GGA-PBE run on LiScZn2O4 [P4/mmm, no. 123] finished: volume = 11.2 Å³ per atom
SevenNet-0 (machine-learned potential) run on YFeSi [P4/nmm, no. 129] finished: volume = 17.8 Å³ per atom
GFN1-xTB (tight binding) run on ZrTi3O8 [P2], at 5 GPa finished: volume = 9.4 Å³ per atom
WC run on antiperovskite Mn3GaC finished: volume = 10.8 Å³ per atom [expt.: volume = 11.83 Å³/atom (diffraction)]
CHGNet 0.3.0 (machine-learned potential) run on MgZnO2 [R-3m] finished: volume = 9.9 Å³ per atom
r²SCAN run on Zr2Ir3Pt3B2 [P4mm] finished: volume = 14.9 Å³ per atom
PW91 run on MoN [P-62m, no. 189] finished: volume = 11.0 Å³ per atom [expt.: MoN (P63mc): volume = 10.01 Å³/atom (diffraction)]
GGA-PBEsol run on FeSi [P6/mmm, no. 191] finished: volume = 12.8 Å³ per atom
SevenNet-l3i5 (machine-learned potential) run on Sr2ZrVS6 [P-3m1] finished: volume = 23.5 Å³ per atom
MACE-MPA-0 (machine-learned potential) run on Y2Sc5N7 [Immm, no. 71] finished: volume = 12.5 Å³ per atom
PET-OMat-S (machine-learned potential) run on SbFeO2F2 [C2/c, no. 15], under an applied pressure of 4 GPa finished: volume = 13.0 Å³ per atom [expt.: SbFeO2F2 (C2/c) at ambient pressure: volume = 13.15 Å³/atom (293 K, diffraction)]
GGA-PBEsol run on Sc6InN7 [R-3m, no. 166] finished: volume = 11.4 Å³ per atom